Simulation summary

HfRu2N3 (P-3m1) | PET-OMat-S (machine-learned potential) | K$_{0}$ 294 GPa
TeMoO$_{6}$ (P4/mmm, No. 123) | PET-OMat-S (machine-learned potential) | K$_{0}$ 179 GPa
MnLa$_{2}$N$_{2}$Cl$_{2}$ (I4/mmm, No. 139) | MACE-MPA-0 (machine-learned potential) (remark: doubtful: it relaxed to a cell whose proportions differ from the given one's by over 8%) | K$_{0}$ 39 GPa
cubic hafnium dioxide (Fm-3m, No. 225) | DFT-PBEsol | K$_{0}$ 265 GPa; vs experimental value: HfO2 (PbCl2 type, Pnma): bulk modulus 340 GPa
CdSb$_{2}$ (Pna2$_{1}$, No. 33) | PET-OMat-S (machine-learned potential) | K$_{0}$ 30 GPa
PbZn$_{2}$O$_{4}$ (Fd-3m, No. 227) | SevenNet-0+D3(BJ) (machine-learned potential) | K$_{0}$ 138 GPa
antimony (Im-3m, No. 229) | PBE+D3(BJ) | K$_{0}$ 70 GPa; vs experimental value: Sb (R-3m): bulk modulus 38.3 GPa (298 K, isothermal)
Al$_{6}$WTi (P4/mmm, No. 123) | EAM (force field) (remark: doubtful: it relaxed to a cell whose proportions differ from the given one's by over 8%) | K$_{0}$ 83 GPa
CoCuAl2 (P4/mmm) | DFT-PBEsol | K$_{0}$ 159 GPa
rock-salt ScN (Fm-3m) | DFT-PBEsol | K$_{0}$ 214 GPa; vs experimental value: bulk modulus 221 GPa (powder, synchrotron XRD in a diamond anvil cell to 53.9 GPa)
WTa (Cmmm, No. 65) | EAM (force field) | K$_{0}$ 248 GPa
CaSnO2S (P4/mmm), on the lattice of CaTiO2S | MACE-MPA-0 (machine-learned potential) | K$_{0}$ 198 GPa
ZnHgCd$_{3}$Te$_{5}$ (Cm, No. 8) | Stillinger-Weber (force field) | K$_{0}$ 45 GPa
LiScO2 (P41212) | DFT-r2SCAN | K$_{0}$ 71 GPa
Ga$_{3}$InSb$_{4}$ (I-42m, No. 121), I-42m ordering | PET-OMat-S (machine-learned potential) | K$_{0}$ 42 GPa
1T-ZrSe2 (P-3m1), on the lattice of SnSe2 | PBE+D3(BJ) | K$_{0}$ 29 GPa
cadmium(II) sulfide (Cmcm, No. 63), using the MnS cell parameters | PET-OMat-S+D3(BJ) (machine-learned potential) (remark: doubtful) | K$_{0}$ 60 GPa; vs experimental value: unstrained CdS (wurtzite, P63mc): bulk modulus 62.7 GPa
titanium mononitride | DFT-PBE | K$_{0}$ 280 GPa; vs experimental value: bulk modulus 292 GPa
V2FeAu (P4/mmm) | PET-OMat-S (machine-learned potential) | K$_{0}$ 162 GPa
NiCo$_{2}$FeB$_{2}$ (Cm, No. 8) | PET-OMat-S (machine-learned potential) | K$_{0}$ 254 GPa
zirconium orthosilicate (F-43m, No. 216) | DFT-r2SCAN | K$_{0}$ 110 GPa; vs experimental value: ZrSiO4 (zircon, I41/amd): bulk modulus 223.9 GPa (298 K, adiabatic)
LuSi2NbO8 (I-4m2) | MACE-MPA-0+D3(BJ) (machine-learned potential) | K$_{0}$ 211 GPa
Ga$_{2}$In$_{2}$NSb$_{3}$ (R3m, No. 160) | MACE-MPA-0 (machine-learned potential) | K$_{0}$ 50 GPa
Hg$_{6}$Cd$_{2}$S$_{5}$Se$_{3}$ (P3m1, No. 156) | PET-OMat-S (machine-learned potential) | K$_{0}$ 46 GPa
Sc5AlN6 (P-6m2) | PET-OMAD-S+D3(BJ) (machine-learned potential) | K$_{0}$ 176 GPa
rock salt yttrium monoselenide (Fm-3m, No. 225) | PET-OMat-S (machine-learned potential) | K$_{0}$ 75 GPa; vs experimental value: bulk modulus 82 GPa
InAg$_{2}$SbO$_{5}$ (P4mm, No. 99) | CHGNet 0.3.0 (machine-learned potential) | K$_{0}$ 86 GPa
Zn$_{2}$PdAu (Fm-3m, No. 225) | DFT-r2SCAN | K$_{0}$ 149 GPa
Zn$_{3}$Cd$_{3}$STe$_{5}$ (P3m1, No. 156) | Stillinger-Weber (force field) | K$_{0}$ 49 GPa
AlAgCo (I4mm, No. 107) | DFT-PBEsol | K$_{0}$ 148 GPa
LuCsF$_{4}$ (R-3m, No. 166) | PET-MAD-S 1.6 (machine-learned potential) | K$_{0}$ 59 GPa
TiSi$_{3}$C$_{4}$ (P3m1, No. 156) | GFN1-xTB (tight binding) | K$_{0}$ 189 GPa